{"formula": "Ti2W3CN4", "sg": "#156", "xc": "optB88-vdW", "density of states within about 0.4 eV of the Fermi energy [states/eV per atom]": 0.374}
{"formula": "wüstite (FeO)", "experiment": "ordered moment 4.03 μB (for Fe, for the composition Fe₀.₉₉O, at 8 K, by neutron diffraction, on a powder)", "xc": "revPBE", "density of states within about 0.4 eV of the Fermi energy [states/eV per atom]": 0.714, "spin polarization near the Fermi level [%]": -94.99, "maximum spin magnetic moment on a single atom [μ_B]": 3.468}
{"formula": "CaCuP", "sg": "#194", "case": "neutral V_Ca, 24-atom cell", "xc": "WC", "density of states within about 0.4 eV of the Fermi energy [states/eV per atom]": 0.224}
{"formula": "Ni3Al5", "sg": "C2/m", "case": "neutral Al vacancy (next to 7 Al and 5 Ni), 32-atom cell", "xc": "r²SCAN", "density of states within about 0.4 eV of the Fermi energy [states/eV per atom]": 0.394}
{"formula": "ordered Ta0.5Nb0.5W", "sg": "#10", "case": "Zr_Ta, 25% Zr", "xc": "WC", "density of states within about 0.4 eV of the Fermi energy [states/eV per atom]": 0.765}
{"formula": "ordered W0.375Mo0.625N", "sg": "#8", "xc": "r²SCAN+SOC", "density of states within about 0.4 eV of the Fermi energy [states/eV per atom]": 0.346}
{"formula": "HfZr2N3", "sg": "#164", "case": "Na_Hf, 25% Na", "xc": "PBE", "density of states within about 0.4 eV of the Fermi energy [states/eV per atom]": 0.276}
{"formula": "Li7Mg", "sg": "P-6m2", "xc": "PBEsol", "density of states within about 0.4 eV of the Fermi energy [states/eV per atom]": 0.452}
{"formula": "Ru2Rh3Co3", "sg": "P3m1", "xc": "LDA (VWN)", "density of states within about 0.4 eV of the Fermi energy [states/eV per atom]": 1.304, "spin polarization near the Fermi level [%]": -14.31, "maximum spin magnetic moment on a single atom [μ_B]": 1.730}
{"formula": "L21 TiCo2Sn", "case": "Al_Sn, 1 in 8", "xc": "PBEsol", "density of states within about 0.4 eV of the Fermi energy [states/eV per atom]": 0.568, "spin polarization near the Fermi level [%]": 7.78, "net spin magnetization integrated over the cell [μ_B]": 14.94, "maximum spin magnetic moment on a single atom [μ_B]": 0.976}
{"formula": "rock-salt HfC", "case": "Sc_Hf, 1 in 16", "xc": "SCAN", "density of states within about 0.4 eV of the Fermi energy [states/eV per atom]": 0.136}
{"formula": "Ag2FeNi3O8", "sg": "#166", "xc": "PBE", "remark": "doubtful", "density of states within about 0.4 eV of the Fermi energy [states/eV per atom]": 0.522, "maximum spin magnetic moment on a single atom [μ_B]": 1.703}
{"formula": "Mo3RuNi2Si3", "sg": "#156", "xc": "PBE", "density of states within about 0.4 eV of the Fermi energy [states/eV per atom]": 0.425}
{"formula": "Au5Cd8", "sg": "I-43m", "case": "neutral Au interstitial, 26-atom cell", "xc": "PBE+D3(BJ)", "remark": "doubtful", "density of states within about 0.4 eV of the Fermi energy [states/eV per atom]": 0.223}
{"formula": "HfZrTi2Nb2N6", "sg": "#5", "xc": "r²SCAN", "density of states within about 0.4 eV of the Fermi energy [states/eV per atom]": 0.375, "excess enthalpy over a mechanical mixture of Imm2 ZrTiNbN3 and Imm2 HfTiNbN3 [meV atom⁻¹]": 0.085}
{"formula": "HfTi6N7", "sg": "#139", "xc": "LDA", "density of states within about 0.4 eV of the Fermi energy [states/eV per atom]": 0.419}
{"formula": "Zr5SiSb3", "sg": "#193", "xc": "r²SCAN", "density of states within about 0.4 eV of the Fermi energy [states/eV per atom]": 0.410}
{"formula": "SnSi3Ge4", "sg": "P3m1", "case": "neutral Sn interstitial, 32-atom cell", "xc": "LDA", "density of states within about 0.4 eV of the Fermi energy [states/eV per atom]": 0.150}
{"formula": "Pd6Ge2Si", "sg": "#174", "case": "Ga_Ge (3-fold site), 16.7% Ga", "xc": "PBEsol", "density of states within about 0.4 eV of the Fermi energy [states/eV per atom]": 0.253}
{"formula": "TiMoS2Te2", "sg": "P3m1", "case": "Sn substituting for Ti, 1 in 4", "xc": "LDA", "density of states within about 0.4 eV of the Fermi energy [states/eV per atom]": 0.394}
{"formula": "Ge-I", "case": "N_Ge, 1 in 32", "xc": "GFN1-xTB (tight binding)", "density of states within about 0.4 eV of the Fermi energy [states/eV per atom]": 0.128}
{"formula": "Ti6CN5", "sg": "#12", "case": "O_N (site 3 of 3), 10% O", "xc": "r²SCAN", "density of states within about 0.4 eV of the Fermi energy [states/eV per atom]": 0.381}
{"formula": "ZrTiGe2Si2", "sg": "C2", "xc": "LDA", "density of states within about 0.4 eV of the Fermi energy [states/eV per atom]": 0.375}
{"formula": "TiNb2MnP2", "sg": "#31", "xc": "PBE", "density of states within about 0.4 eV of the Fermi energy [states/eV per atom]": 0.554, "spin polarization near the Fermi level [%]": 1.69, "maximum spin magnetic moment on a single atom [μ_B]": 2.173}
{"formula": "NbSi3C4", "sg": "#156", "xc": "r²SCAN", "density of states within about 0.4 eV of the Fermi energy [states/eV per atom]": 0.288}
{"formula": "TiPtNiAl3", "sg": "#38", "case": "Mg_Ti, 16.7% Mg", "xc": "PBE", "density of states within about 0.4 eV of the Fermi energy [states/eV per atom]": 0.513}
{"formula": "Hf2Zr2CN2", "sg": "#160", "xc": "rSCAN", "density of states within about 0.4 eV of the Fermi energy [states/eV per atom]": 0.406}
{"formula": "epsilon-Au3In", "xc": "revPBE", "density of states within about 0.4 eV of the Fermi energy [states/eV per atom]": 0.323}
{"formula": "Nb3SnS8", "case": "two-dimensional crystal", "xc": "WC", "density of states within about 0.4 eV of the Fermi energy [states/eV per atom]": 0.454}
{"formula": "AgSbI4", "sg": "#156", "case": "Bi_Sb, 1 in 4", "xc": "PBE+D3(BJ)", "remark": "doubtful: the average over energy may be far from the value at the Fermi level itself, and can even change the other way", "density of states within about 0.4 eV of the Fermi energy [states/eV per atom]": 0.436}
{"formula": "A15 Ti3Sb", "xc": "optB88-vdW", "density of states within about 0.4 eV of the Fermi energy [states/eV per atom]": 1.527}
{"formula": "ordered Si0.5Sn0.5", "sg": "#160", "xc": "TPSS", "density of states within about 0.4 eV of the Fermi energy [states/eV per atom]": 0.123}